Calculated properties

Formula; Space group; Case; observed; Theory; Remark; Result
CdZnSe2; R3m; +1.5% biaxial strain in the (0001) plane; -; SevenNet-l3i5 (machine-learned potential); -; "elastic strain energy 3.119 meV/atom; mean in-plane stress σ∥ (positive = tensile) 1.236 GPa"
As2S3; -; sheet; -; DFT-PBE; -; VBM depth below vacuum 5.76 eV
GaAu2BSi2; P-6m2, No. 187; same cell size and shape as Cu2GaBSi2; -; DFT-PBEsol; -; mean density of states in a window of roughly ±0.2 eV centred on EF 0.262 states/eV per atom
SnSSe; -; sheet, +2% in-plane biaxial strain; -; DFT-PBE; -; CBM depth below vacuum 5.15 eV
GaSc3YN5; I4mm, No. 107; -; -; rSCAN; -; calculated energy band gap 0.50 eV
CoNiSi4; R-3m; -; -; rev-vdW-DF2; -; average volume per atom 12.9 Å^3/atom
Zn3Zr; Pm-3m, No. 221; -; -; PET-OMat-S (machine-learned potential); -; softest optical mode frequency at q = 0 (negative if unstable) 96.75 cm⁻¹
BaCaSn2O6; Pm; -; -; DFT (r2SCAN); doubtful; directionally averaged hole effective mass (harmonic mean) 1.192 m₀
ZnO; F-43m, No. 216; -; band gap = 3.27 eV (zinc blende); hybrid DFT (HSE06); -; calculated energy band gap 2.30 eV
Sn2GeTe3; P-3m1, No. 164; under biaxial strain of -1% in the (11-20) plane; -; DFT-PBEsol; -; "unit cell dimension a 4.300 angstrom; unit-cell parameter c 10.74 angstrom; density ρ 6.635 g cm⁻³; mean nearest-neighbour distance 3.027 angstrom; min. Ge–1NN distance 2.954 angstrom; longest center-to-vertex distance in the Ge coordination polyhedron 2.980 angstrom"
TaS4; P4/mcc, No. 124; -; -; DFT (r2SCAN); -; "mean density of states in a window of roughly ±0.2 eV centred on EF 0.198 states/eV per atom; arithmetic mean of the Voigt and Reuss shear moduli 58.30 GPa; polycrystalline Young's modulus (Hill) 140.4 GPa; stiffness matrix element C11 182.4 GPa; stiffness matrix element C12 41.92 GPa; stiffness matrix element C13 18.82 GPa"
Sc3GaAlN5; R3m; -; -; DFT-PBE; without LO-TO splitting; highest-frequency Γ mode without LO–TO splitting 687 cm⁻¹
ordered Ta0.5Nb0.5N; Cm, No. 8; +1.2% axial strain in the [001] direction; -; DFT (LDA); -; "mean density of states in a window of roughly ±0.4 eV centred on EF 0.131 states/eV per atom; elastic strain energy 2.108 meV/atom; uniaxial stress (tension positive) 5.270 GPa"
CdSbS2Br; C2/m, No. 12; +1.5% axial strain in the [100] direction; -; DFT-PBEsol; -; "softest optical mode frequency at q = 0 (negative if unstable) 34.10 cm⁻¹; mean clamped-ion dielectric constant 9.063; directionally averaged long-wavelength refractive index 3.011"
ordered InAs0.5Sb0.5; P3m1, No. 156; external pressure of 3 GPa; -; PET-OMAD-S (machine-learned potential); -; softest optical mode frequency at q = 0 (negative if unstable) 30.65 cm⁻¹
elpasolite AlNaK2F6; -; under biaxial strain of +0.75% in the (111) plane; -; PBE+D3; -; "elastic strain energy 0.487 meV/atom; mean in-plane stress σ∥ (positive = tensile) 0.705 GPa"
MnTi2Ca2O8; C2/m, No. 12; -; -; DFT-PBEsol; -; "min. Ti–1NN distance 1.897 angstrom; longest center-to-vertex distance in the Ti coordination polyhedron 2.080 angstrom"
ordered In0.5Ga0.5P0.5As0.5; Pm, No. 6; under biaxial strain of -3% in the (100) plane; -; PET-OMat-S (machine-learned potential); -; average volume per atom 24.0 Å^3/atom
Eu3AsBr3; I4_132, No. 214; -; -; PBE+U; -; heat of formation -2.05 eV atom⁻¹
NbMo2N3; P-3m1, No. 164; -; -; DFT-PBE; -; mean density of states in a window of roughly ±0.2 eV centred on EF 0.574 states/eV per atom
SnZrSi2O8; I-4m2; -; -; rigid-ion Morse (force field); -; softest optical mode frequency at q = 0 (negative if unstable) 134.2 cm⁻¹
Al2CuCo; R3m, No. 160; under biaxial strain of +2% in the (10-10) plane; -; DFT-PBE; -; average volume per atom 13.7 Å^3/atom
AlBNP; P-6m2, No. 187; +2% axial strain in the [11-20] direction; -; PBE+D3(BJ); -; average volume per atom 14.2 Å^3/atom
wurtzite InAs; P6_3mc, No. 186; -; InAs (F-43m): shear modulus = 28 GPa, Young's modulus = 74 GPa; DFT-PBE; -; "arithmetic mean of the Voigt and Reuss shear moduli 24.27 GPa; polycrystalline Young's modulus (Hill) 62.39 GPa; stiffness matrix element C11 83.46 GPa; stiffness matrix element C12 35.63 GPa; stiffness matrix element C13 25.08 GPa; stiffness matrix element C33 97.55 GPa"
Ge4SSe3; Pm; -; -; vdW-DF-cx; doubtful; directionally averaged hole effective mass (harmonic mean) 0.408 m₀
ordered In0.25Ga0.5Al0.25Sb; R3m, No. 160; -3% [11-20] uniaxial strain, lateral dimensions fixed; -; MACE-MPA-0 (machine-learned potential); -; "elastic strain energy 7.621 meV/atom; uniaxial stress (tension positive) -2.649 GPa"
MoTaC2; P-3m1, No. 164; -; -; DFT-PBE; -; bulk modulus K 321 GPa
P5Cl2; R-3m, No. 166; -; -; PBE+D3(BJ); -; heat of formation 0.08 eV atom⁻¹
TiO2-II; Pbcn, No. 60; +1% axial strain in the [001] direction; "TiO2 (Pbcn): a = 4.531, b = 5.501, c = 4.906 Å (powder, on the paper's own axes); unstrained TiO2 (α-PbO2 type, orthorhombic, Pbcn): density = 4350 kg/m³ (theoretical (X-ray) density)"; DFT (LDA); -; "unit cell dimension a 4.485 angstrom; b-axis length 5.434 angstrom; unit-cell parameter c 4.902 angstrom; density ρ 4.439 g cm⁻³; mean nearest-neighbour distance 1.866 angstrom; min. O–1NN distance 1.866 angstrom"
ordered InGa0.5Al0.5S3; P-6m2, No. 187; external pressure of 0.5 GPa; -; DFT-PBE; -; relative volume variation -0.660 %
ordered W0.375Mo0.625N; Cm, No. 8; -; -; r2SCAN+rVV10; -; mean density of states in a window of roughly ±0.4 eV centred on EF 0.341 states/eV per atom
MnCdCl4; -; sheet; -; hybrid DFT (HSE06); -; magnetic moment 0.83 μB/atom